Calculated properties

HgCu2SiSe4 (space group I-4) ((001) in-plane biaxial strain of -1.6%) was studied in PBEsol, where its calculated band gap equals 0.00 eV. FeMoCa2Si2 (space group P-4m2) (external pressure of 3 GPa) was studied in PBEsol, where its density of states within about 0.2 eV of the Fermi level equals 0.677 states/eV per atom, its spin polarisation near the Fermi level equals 28.01 % and its largest spin moment on one atom equals 2.058 μB. TiPtSiGe (space group Pmc21) (+1.5% biaxial strain in the (001) plane) was studied in PBEsol (remark: doubtful: it relaxed to a cell whose proportions differ from the given one's by over 8%), where its density of states within about 0.2 eV of the Fermi level equals 0.657 states/eV per atom, its energy relative to the unstrained cell equals 3.775 meV/atom and its mean in-plane stress, positive in tension equals 2.411 GPa. Within GFN1-xTB (tight binding), SnSi5C6 (space group P3m1) is found to have a hole mass (harmonic mean over directions) of 1.193 m_e, a shear modulus (Hill average) of 124.2 GPa, a Young's modulus (Hill average) of 309.1 GPa, an elastic constant C11 of 397.9 GPa and an elastic constant C12 of 129.0 GPa. Within PET-OMAD-S (machine-learned potential), W3Ag2O9 (space group P-3m1) is found to have a lowest optical phonon at the zone centre (negative if imaginary) of 64.58 cm⁻¹. LiNaAs2F12 (space group R-3m) was studied in r²SCAN, where its calculated smallest direct gap equals 5.654 eV. Within r²SCAN+D3(BJ), Cd2SnZnO4 (space group Pm) (-1.2% biaxial strain in the (001) plane) is found to have a volume of 14.6 Å³ per atom. Within PBE, TiO2 (space group P42/nmc) (at 10 GPa) is found to have a volume of 9.5 Å³ per atom. In the lab, TiO2 (P42/mnm) at ambient pressure shows a volume of 10.39 Å³/atom (300 K, diffraction). Ga5AlN5Sb (space group P3m1) was studied in PET-OMat-S (machine-learned potential) (remark: doubtful: the cell is unstable against strain in DFT), where its bulk modulus equals 99 GPa. NiCdAu3Se4 (space group P-43m) (using the Ag3CdNiSe4 cell parameters) was studied in PBE, where its density of states within about 0.2 eV of the Fermi level equals 0.715 states/eV per atom, its spin polarisation near the Fermi level equals -0.17 % and its largest spin moment on one atom equals 0.518 μB. GeSi2O6 (space group C222) (uniaxially strained by +1% along [001]) was studied in r²SCAN, where its mean electron effective mass equals 0.54 electron masses. Within LDA, RbKPb2Cl6 (space group P4/mmm) is found to have a hole mass (harmonic mean over directions) of 0.135 m_e.